Simulation summary

With r²SCAN, we obtain for PbTiO₃ in Amm2, No. 38 a hole effective mass (harmonic mean over directions) of 0.495 mₑ.

Calculations on TaO2 in I41/a (+3% shear strain between [110] and [001]) with GGA-PBEsol yield a hole effective mass (harmonic mean over directions) of 1.645 mₑ, an energy difference ΔE with respect to the unstrained lattice of 3.078 meV atom⁻¹ and a shearing stress of 2.844 GPa.

With GGA-PBEsol, we obtain for BaZn₂Si₂O₇ in Cmcm, No. 63 a hole effective mass (harmonic mean over directions) of 2.515 mₑ and a median energy of optical transitions of 10.80 eV.

With r2SCAN+D3(BJ), we obtain for C₁₀H₁₂O₈ in P1̄, No. 2 (remark: doubtful) a hole effective mass (harmonic mean over directions) of 5.504 mₑ.

With LDA, we obtain for C₂Cl₄N₃P in Cmcm, No. 63 a hole effective mass (harmonic mean over directions) of 1.468 mₑ.

Calculations on MgCd2Cl6 in C2/m with vdW-DF2 yield a hole effective mass (harmonic mean over directions) of 1.645 mₑ.

With LDA, we obtain for C₄OS₅ in Pc, No. 7 a hole effective mass (harmonic mean over directions) of 2.132 mₑ.

Calculations on ordered In₀.₃₇₅Ga₀.₅Al₀.₁₂₅P in Pm, No. 6 (+4.5% shear deformation between [100] and [010]) with GGA-PBEsol yield a hole effective mass (harmonic mean over directions) of 0.199 mₑ, an energy difference ΔE with respect to the unstrained lattice of 4.014 meV atom⁻¹ and a shearing stress of 1.294 GPa.

With SCAN, we obtain for Na₂PtF₆ in P3̄m1, No. 164 a hole effective mass (harmonic mean over directions) of 3.214 mₑ.

With GGA-PBEsol, we obtain for ScGeNO2 in I212121 a hole effective mass (harmonic mean over directions) of 1.336 mₑ.

With r²SCAN, we obtain for WSe₂ in P6̄m2, No. 187 (under 4 GPa pressure) a hole effective mass (harmonic mean over directions) of 1.026 mₑ. Experimentally, WSe2 (monolayer, P63/mmc) has a hole mass of 0.45 m_e (monolayer, temperature dependence of Shubnikov-de Haas oscillation amplitude).

Calculations on HgAs₂ in Pna2₁, No. 33 with LAK (remark: doubtful) yield a hole effective mass (harmonic mean over directions) of 0.346 mₑ.

With GLLB-SC, we obtain for ordered In₀.₅Ga₀.₅P in P3m1, No. 156 (ε_biax = -1.5% in the (0001) plane) a hole effective mass (harmonic mean over directions) of 0.268 mₑ.

With GGA-PBEsol, we obtain for YOF in P6₃/mmc, No. 194 (remark: doubtful) a hole effective mass (harmonic mean over directions) of 3.117 mₑ.

Calculations on C₁₄H₁₄Br₂N₂OZn in P1̄, No. 2 with r2SCAN+D3(BJ) (remark: doubtful: the cell isn't fully relaxed) yield a hole effective mass (harmonic mean over directions) of 2.339 mₑ.

Calculations on PbCdTe₂ in P3m1, No. 156 with GLLB-SC yield a hole effective mass (harmonic mean over directions) of 0.518 mₑ.

Calculations on ScInN2 in P3m1 (-1.2% uniaxial strain along [0001]) with GGA-PBEsol yield a hole effective mass (harmonic mean over directions) of 0.560 mₑ.

Calculations on ordered CuGaSi₀.₅Ge₀.₅Se₄ in C2, No. 5 with GGA-PBEsol yield a hole effective mass (harmonic mean over directions) of 0.290 mₑ.

With r2SCAN+rVV10, we obtain for TlH₂N in P2₁/m, No. 11 (ε_biax = +1.5% in the (001) plane) (remark: doubtful: a label or description may not fit the structure that was computed) a hole effective mass (harmonic mean over directions) of 0.753 mₑ, an energy difference ΔE with respect to the unstrained lattice of 0.266 meV atom⁻¹ and a mean in-plane stress (negative in compression) of 0.499 GPa.

Calculations on wurtzite BP in P6₃mc, No. 186 (+2.25% shear deformation between [11̄00] and [112̄0]) with rSCAN yield a hole effective mass (harmonic mean over directions) of 0.340 mₑ, an energy difference ΔE with respect to the unstrained lattice of 3.430 meV atom⁻¹ and a shearing stress of 4.199 GPa.

Calculations on AgC₂N₃ in Cmcm, No. 63 (under uniaxial strain of +2% in the [001] direction, other dimensions fixed) with TASK (remark: doubtful) yield a hole effective mass (harmonic mean over directions) of 1.082 mₑ.

With MS2, we obtain for BaTiO₃ in Amm2, No. 38 (remark: doubtful) a hole effective mass (harmonic mean over directions) of 1.163 mₑ.

Calculations on BaLuTe₂Cl in P4/mmm, No. 123 with GGA-PBEsol yield a hole effective mass (harmonic mean over directions) of 0.332 mₑ, a G_VRH of 22.92 GPa, a modulus of elasticity (Hill average) of 58.43 GPa, a stiffness matrix element C11 of 92.30 GPa and a stiffness matrix element C12 of 21.99 GPa.

With r²SCAN, we obtain for ordered Ga₀.₁₂₅Al₀.₈₇₅P₀.₂₅As₀.₇₅ in Pm, No. 6 (ε_biax = +1% in the (100) plane) a hole effective mass (harmonic mean over directions) of 0.293 mₑ, an energy difference ΔE with respect to the unstrained lattice of 1.987 meV atom⁻¹ and a mean in-plane stress (negative in compression) of 1.437 GPa.